DFT results

Q: What does MACE-MPA-0 (machine-learned potential) give for the hafnium tantalum niobium carbide HfTaNbC₂ [Imm2, #44]?
A: The incompressibility is 207 GPa.

In experiments on unstrained Cu2ZnSnSe4 (I-4), the highest zone-centre phonon is 236 cm⁻¹ (powder, Raman).
Task: estimate the r²SCAN result for stannite-type Cu₂ZnSnSe₄ (-1.6% uniaxial strain along [110]) (remark: without LO-TO splitting).
Answer: top zone-centre optical mode 230 cm⁻¹

Task: estimate the HISS result for Mo2Ga [I4/mmm].
Answer: computed bandgap 0.00 eV

Q: What does r²SCAN give for Pb₂HgSSe₂ [P3m1, #156]?
A: The average electron effective mass is 0.14 m0.

Q: What does WC give for MgZrIrCo intermetallic [F4̄3m, #216] (+3% biaxial strain in the (110) plane, other dimensions held)?
A: The density of states within about 0.2 eV of the Fermi energy is 0.401 states/eV per atom and the Fermi-surface average of v_F is 3.146 10⁵ m/s.

Q: What does r²SCAN give for BaSr2Zn [I4/mmm] (remark: without LO-TO splitting)?
A: The top zone-centre optical mode is 108 cm⁻¹.

Q: What does HISS give for Ti6InBi [P-6m2]?
A: The computed bandgap is 0.00 eV.

As measured, unstrained CuAlO2 (delafossite 3R, R-3m) has a highest zone-centre phonon of 773 cm⁻¹ (powder, 300 K, Raman spectroscopy).
Q: What does r2SCAN+D3(BJ)-ATM give for 2H delafossite CuAlO₂ (-2.4% biaxial strain in the (11-20) plane) (remark: without LO-TO splitting)?
A: The top zone-centre optical mode is 906 cm⁻¹.

Task: estimate the PBEsol result for CrPb₂ intermetallic [P6₄22, #181].
Answer: formation enthalpy 0.59 eV/atom

Task: estimate the PET-OMat-S (machine-learned potential) result for Cd6ZnS7 [R3m].
Answer: frequency of the lowest Γ-point optical mode (negative values denote imaginary frequencies) 23.48 cm⁻¹, mean phonon thermal conductivity κ_ph at a temperature of 300 K 7.838 W m-1 K-1, κ_L perpendicular to c at 300 K 7.699 W m-1 K-1, c-axis lattice thermal conductivity at 300 K 8.116 W m-1 K-1 and isotopically pure lattice thermal conductivity κ_pure at 300 K, averaged over x, y and z 8.080 W m-1 K-1

Q: What does rVV10 give for the tungsten molybdenum telluride WMo₃Te₈ [Imm2, #44] (+1.5% biaxial strain in the (010) plane)?
A: The volume per atom is 27.2 A^3/atom.

Task: estimate the r²SCAN result for Mg₈Te₇O [P3m1, #156].
Answer: ρ_calc 3.855 g/cm³, mean nearest-neighbour distance 2.534 Å, cell length a 8.833 Å, c 7.036 Å, mean interatomic distance between tellurium and its 4 nearest neighbouring atoms 2.796 Å and mean interatomic distance between oxygen and its 4 nearest neighbouring atoms 2.096 Å

Q: What does HSE06 give for the magnesium titanium oxide Mg₆TiO₈ [Fm3̄m, #225] (+0.75% uniaxial strain along [001])?
A: The ρ_calc is 3.563 g/cm³, the mean nearest-neighbour distance is 2.030 Å, the shortest O–X distance (X in the first shell) is 1.944 Å, the first-shell O bond distance (max.) is 2.127 Å and the mean ε_trans is -0.197 %.

Q: What does PET-MAD-S 1.6 (machine-learned potential) give for Sn4S3Se [I4/mmm]?
A: The formation enthalpy is -0.42 eV/atom.

Task: estimate the HSE06 result for CdZnS2 [Pmn21].
Answer: frequency of the lowest Γ-point optical mode (negative values denote imaginary frequencies) 52.34 cm⁻¹

Q: What does PBEsol give for Sr₂H₃F [Pn3̄m, #224]?
A: The formation enthalpy is -1.41 eV/atom.

Task: estimate the LDA result for SnGeAs₂ [I4̄2d, #122].
Answer: density of states within about 0.4 eV of the Fermi energy 0.342 states/eV per atom and highest zone-center phonon frequency of the computed cell 249.6 cm⁻¹

Q: What does HISS give for Sc₃HfZr₂Ni₆ intermetallic [C2/m, #12] (+2% biaxial strain in the (001) plane)?
A: The computed bandgap is 0.00 eV.

Q: What does SOGGA give for HfCr₅Ga₂ intermetallic [P4̄m2, #115]?
A: The volume per atom is 12.8 A^3/atom.

Q: What does r²SCAN give for Ti₃VC₂Sb₂ [P3m1, #156]?
A: The formation enthalpy is -0.71 eV/atom.

Task: estimate the SCAN result for TaWPt₆ intermetallic [P6̄m2, #187].
Answer: computed bandgap 0.00 eV

Q: What does rigid-ion Morse (force field) give for BaSrSi₈O₁₈ [P312, #149]?
A: The polycrystalline transverse sound velocity is 3.301 km/s and the Debye temperature from elastic wave velocities is 473.2 K.

Q: What does HSE06 give for ScKS2 [R-3m]?
A: The formation enthalpy is -1.94 eV/atom.

Experimentally, unstrained Ga2S3 (γ, F-43m) has a static permittivity of 7.5 (298 K, infrared reflectivity).
Q: What does r²SCAN give for monoclinic Ga₂S₃ [Cc, #9] (+2.4% biaxial strain in the (001) plane, other dimensions held)?
A: The static k value is 9.3.